GGA-PBEsol predicts that Cu6Ge [R-3m] has a DOS within ~0.2 eV of EF of 0.288 states/eV per atom.
AM05 predicts that GaPt2Mn [Fm-3m] has a total magnetic moment per atom of 1.05 μB per atom.
LDA gives AgBC4P4 [P-43m] a conduction-band effective mass of 1.95 m0.
GGA-PBEsol predicts that Cd2Li2PSb [R3m] has a mean atomic volume of 21.3 Å3/atom.
r²SCAN predicts that CuMn4Nb5 [P4/mmm] has a mean atomic volume of 14.4 Å3/atom.
r²SCAN+D3(BJ) gives C22H14N2O2S [C2/c] (+0.8% biaxial strain in the (100) plane) a lattice constant a of 19.05 Å, a b-axis length of 11.00 Å, a lattice parameter c of 8.481 Å, a volumetric mass density of 1.444 g/cc, an avg. NN distance rNN of 1.175 Å and a smallest first-neighbour distance of oxygen of 1.434 Å. As measured, C22H14N2O2S (C2/c) has a = 19.249, b = 11.102, c = 8.547 Å (single crystal, 293.1 K, single-crystal X-ray diffraction, on the paper's own axes).
r²SCAN predicts that MoRh3Al2 [P4/mmm] (-0.75% uniaxial strain along [001]) has a mean atomic volume of 13.6 Å3/atom.
HSE predicts that Ba2IrO4 [I4/mmm] has a mean atomic volume of 15.1 Å3/atom.
HLE17 gives AuPt4Ti5 [P4/mmm] a DOS within ~0.2 eV of EF of 1.238 states/eV per atom.
HSE03 predicts that ZrHf2Se3Te3 [P3m1] has a calculated energy gap of 0.00 eV.
RPA@r²SCAN predicts that NiPtSi [P4/nmm] has a ΔHf of -0.58 eV/atom.
OFR2 predicts that ZnPd3Y2Si4 [P-4m2] has a mean atomic volume of 16.8 Å3/atom.
evGW0@r²SCAN gives TiCoO3 [Pnma] (lattice parameters set to MnTiO3 values) a calculated energy gap of 2.12 eV. Experimentally, unstrained TiCoO3 (R-3) has a band gap of 2.28 eV.
GGA-PBEsol gives IrCs4S4 [C2/m] (-1.5% uniaxial strain parallel to [100]) (remark: not the ground state) a total magnetic moment per atom of 0.33 μB per atom.
GGA-PBEsol predicts that Au3PdNaC6N6 [P312] has a mean atomic volume of 16.2 Å3/atom.
r²SCAN gives gamma-SnCu3 [Fm-3m] (P = 16 GPa) a mean atomic volume of 12.8 Å3/atom. When SnCu3 (Cmcm) at ambient pressure is measured, the volume is 14.29 Å³/atom (293 K, diffraction).
GGA-PBEsol gives Co8W3Mn [P-4m2] a lowest q = 0 optical phonon frequency ν_opt (minus sign if imaginary) of -61.30 1/cm.
GGA-PBEsol predicts that RhBaO6Br [P312] has a bulk modulus K of 95 GPa.
HSE gives RuBa2LiO6 [Fm-3m] a DOS within ~0.2 eV of EF of 0.472 states/eV per atom.
SG4 gives AlHf4C2Se [P-6m2] (+1.5% (0001) biaxial strain) a DOS within ~0.2 eV of EF of 0.192 states/eV per atom, a strain energy of 7.316 meV per atom and a mean in-plane normal stress in the tension-positive convention of 4.818 GPa.
PET-MAD-S 1.6 (machine-learned potential) predicts that RhCs3Cl6 [R-3] (remark: without LO-TO splitting) has a highest optical phonon frequency at Γ of 307 1/cm.
HSE predicts that Cd5S3Te2 [Imm2] (+0.75% biaxial strain in the (010) plane) has a lattice constant a of 4.381 Å, a b-axis length of 21.74 Å, a lattice parameter c of 6.153 Å, a volumetric mass density of 5.177 g/cc, an avg. NN distance rNN of 2.611 Å and a smallest first-neighbour distance of cadmium of 2.545 Å.
GGA-PBEsol gives CuPtRh6 [C2/m] (lattice parameters set to Rh6NiCu values) a DOS within ~0.2 eV of EF of 1.152 states/eV per atom.
r²SCAN gives AlCoRuW [Pmmm] a DOS within ~0.2 eV of EF of 0.302 states/eV per atom, an average vF of 5.487 10⁵ m/s, a spin polarisation of the electronic states near the Fermi level of 48.96 %, a shear modulus (VRH average) of 118.2 GPa, an E_Hill of 305.4 GPa and a maximum local spin moment of 1.538 μB.
r²SCAN gives PtIrZn6 [P4/mmm] a volumetric mass density of 11.72 g/cc, an avg. NN distance rNN of 2.619 Å, a lattice constant a of 3.704 Å, a lattice parameter c of 8.050 Å and a Zn-site bond length averaged over the 12 nearest neighbours of 2.696 Å.
MS-B86bl gives Ba3CaIr2O8 [P-3m1] a DOS within ~0.4 eV of EF of 0.275 states/eV per atom, a spin polarisation of the electronic states near the Fermi level of 13.86 % and a maximum local spin moment of 0.446 μB.
PET-OMat-S+D3(BJ) (machine-learned potential) gives Xe [P6_3/mmc] a mean atomic volume of 63.1 Å3/atom.
GGA-PBEsol gives AgEuTeF [P4/nmm] (+3% uniaxial strain parallel to [110]) a total magnetic moment per atom of 1.75 μB per atom.
r²SCAN predicts that RhLa2CaO6 [R-3] (-2.25% (0001) biaxial strain, out-of-plane dimension fixed) has an avg. NN distance rNN of 2.068 Å, a smallest first-neighbour distance of rhodium of 1.970 Å and a longest Rh bond length in the first coordination shell of 1.970 Å.
r²SCAN gives CuAlS2 [R3m] a strong-absorption onset (α = 10 μm⁻¹) of 2.727 eV, an optical reflectivity at a wavelength of 589 nm of 23.97 %, an index of refraction at 589 nm of 2.910, an imaginary part of the refractive index at 589 nm of 0.143, an index of refraction at 193 nm of 3.037 and an imaginary part of the refractive index at 193 nm of 1.682. When CuAlS2 (chalcopyrite, I-42d) is measured, the refractive index is 2.4.
LDA+SOC gives Ga6Ba5 [P-6m2] a calculated energy gap of 0.00 eV.
MS0 predicts that AgNa2CsO2 [I4/mmm] has a conduction-band effective mass of 0.61 m0.